Simulation summary

| compound | symmetry | case | functional | remark | result | experimental value |
|---|---|---|---|---|---|---|
| B4PAsSb2 | Pmm2, orthorhombic | pressurized to 4 GPa | DFT (PBEsol) | doubtful: the gap is so narrow that the bands may be crossed or inverted | calculated smallest direct gap 0.159 eV | - |
| gold silver chloride (AuAgCl6) | R-3, rhombohedral | - | r²SCAN+D3(BJ)-ATM | - | calculated smallest direct gap 0.532 eV | - |
| zinc indium tin arsenide (ZnIn2SnAs4) | I-42m, tetragonal | in the ZnIn2SnP4 lattice | DFT (r2SCAN) | - | calculated smallest direct gap 0.690 eV | - |
| scandium gallium aluminum nitride (ScGa2AlN4) | P-4m2, tetragonal | (110) biaxial strain, ε = -2% | optB88-vdW | - | calculated smallest direct gap 2.528 eV | - |
| lithium gallium carbide (LiGaC) | F-43m, cubic | in the LiAlC lattice | TM | - | calculated smallest direct gap 2.217 eV | - |
| CsSrCO3F | P-6m2 | +1.5% biaxial strain in the (11-20) plane, other dimensions held | r²SCAN+D3(BJ)-ATM | - | calculated smallest direct gap 4.827 eV | - |
| Ca2SnGeSe4 | P2/m, monoclinic | - | DFT (PBEsol) | - | calculated smallest direct gap 0.866 eV | - |
| ferruccite (sodium fluoroborate) | - | - | DD-RSH-CAM | - | calculated smallest direct gap 16.27 eV | - |
| Ba2YAlO5 | Imma | on the lattice of Ba2InAlO5 | DFT (r2SCAN) | - | calculated smallest direct gap 3.546 eV | - |
| wurtzite ZnTe | P63mc | +2.4% biaxial strain in the (0001) plane | GLLB-SC | - | calculated smallest direct gap 1.758 eV | ZnTe (P63mc): band gap 2.3 eV (nanostructure, micro-photoluminescence of single nanowires at room temperature) |
| SrHfSi2O7 | Cmcm | - | hybrid DFT (HSE06) | - | calculated smallest direct gap 6.346 eV | - |
| K2CaIBr3 | Cm, monoclinic | uniaxial strain ∥ [010]: +3% | PBEsol+D3(BJ) | - | calculated smallest direct gap 3.550 eV | - |
| W2Mo2Se5Te3 | P3m1, trigonal | - | N12-SX | - | calculated smallest direct gap 1.212 eV | - |
| SrTe | P63/mmc | at 4.5 GPa | r²SCAN+D3(BJ) | - | calculated smallest direct gap 2.232 eV | SrTe (Fm-3m) at ambient pressure: smallest direct gap 3.6 eV (optical spectroscopy) |
| K3MoO3F3 | R3 | - | PBE0-1/3 | - | calculated smallest direct gap 7.155 eV | - |
| Al3GaSb2Bi2 | Fmm2 | -1% uniaxial strain along [010] | hybrid DFT (HSE06) | - | calculated smallest direct gap 0.747 eV; E_strained − E_unstrained 0.764 meV per atom; uniaxial stress σ (positive in tension) -0.804 GPa | - |